PET-OMAD-S (machine-learned potential) gives In3AlAs4 [I-42m] a volume of 26.8 Å³/atom.

rMS-RPBEl gives Nb3Si2 [P4/mbm] a volume of 15.9 Å³/atom.

PET-OMAD-S (machine-learned potential) predicts that hexagonal CdHfZn4 [P6/mmm] has an energy of formation of -0.16 eV/atom.

DFT (r2SCAN) gives TiNbAu [P4/nmm] (+0.8% uniaxial strain along [100]) a lattice constant c of 9.242 Å, a density of 10.82 g/cm³, a mean distance to the nearest neighbour of 2.764 Å, a shortest distance from Nb to its first shell of neighbours of 2.799 Å, a longest distance from Nb to its first shell of neighbours of 3.365 Å and a mean transverse strain of -0.281 %.

DFT (r2SCAN) predicts that CuCNS [P63mc] (-1% biaxial strain in the (10-10) plane) has a volume of 16.8 Å³/atom. In experiments on unstrained CuCNS (Pbca), the volume is 16.53 Å³/atom (diffraction).

DFT (r2SCAN) predicts that tetragonal CoPt5Fe2 [I4/mmm] has a density of states within about 0.2 eV of the Fermi level of 0.484 states/eV per atom, a spin polarisation near the Fermi level of -19.96 % and a largest spin moment on one atom of 3.490 μB.

MACE-MPA-0 (machine-learned potential) gives rhombohedral La4Mg3Ga [R-3m] (+3% axial strain along [1-100] at fixed cross-section) a lowest optical phonon at the zone centre (negative if imaginary) of 53.39 cm⁻¹.

LAK predicts that 2H-NbS2 [P63/mmc] has a density of states within about 0.2 eV of the Fermi level of 0.893 states/eV per atom.

DFT (r2SCAN) predicts that Na2AuF [R-3m] has a volume of 16.0 Å³/atom.

DFT (r2SCAN) predicts that orthorhombic Pd4ZnCuAl2 [Cmmm] has a volume of 13.8 Å³/atom.

WC predicts that Pd2GaSi [P4/mmm] has a density of states within about 0.2 eV of the Fermi level of 0.314 states/eV per atom and a mean Fermi velocity of 8.061 10⁵ m/s.

HSE06+D3(BJ) predicts that HfZrSe2Te2 [P2/m] has a calculated band gap of 0.00 eV.

DFT (r2SCAN) predicts that thoreaulite (SnTa2O6) has a density of 8.201 g/cm³, a mean distance to the nearest neighbour of 1.932 Å, a lattice constant a of 17.26 Å, a lattice constant b of 4.870 Å, a lattice constant c of 5.556 Å and a β of the conventional cell of 91.38 °.

BEEF-vdW predicts that cubic PtSn [P213] (at the lattice parameters of RhSn) has a density of states within about 0.4 eV of the Fermi level of 0.389 states/eV per atom.

PET-OMat-S (machine-learned potential) gives rhombohedral ordered Hg0.4Zn0.6S0.4Se0.6 [R3m] (remark: without LO-TO splitting) a top optical phonon of 300 cm-1.

GFN1-xTB (tight binding) gives trigonal Sn6SiC [P3m1] a volume of 26.4 Å³/atom.

GW (G₀W₀@HSE06) predicts that rhombohedral B2NP [R3m] has a calculated smallest direct gap of 2.808 eV.

DFT (PBEsol) predicts that orthorhombic Y3NbO7 [Cmcm] (remark: doubtful) has a mean electron mass of 1.98 m_e.

DFT (PBEsol) predicts that monoclinic Pd5Sn [C2/m] (ε_biax = -3% in the (010) plane) (remark: without LO-TO splitting) has a top optical phonon of 232 cm-1.

r2SCAN+SOC predicts that tetragonal Zr2Ga [I4/mcm] has a density of states within about 0.2 eV of the Fermi level of 0.921 states/eV per atom.

hybrid DFT (HSE06) gives tetragonal MgPt2Ga [P4/mmm] a calculated band gap of 0.00 eV.

WC gives rhombohedral vanadium aluminum carbide [R-3m] a volume of 12.1 Å³/atom.

DFT (r2SCAN) predicts that tetragonal ordered Fe3Sn0.5Si0.5 [P4/mmm] (remark: doubtful: it relaxed to a cell whose proportions differ from the given one's by over 8%; without LO-TO splitting) has a top optical phonon of 336 cm-1.

r2SCAN+D3(BJ) gives Mg5C [R-3m] a density of states within about 0.2 eV of the Fermi level of 0.444 states/eV per atom.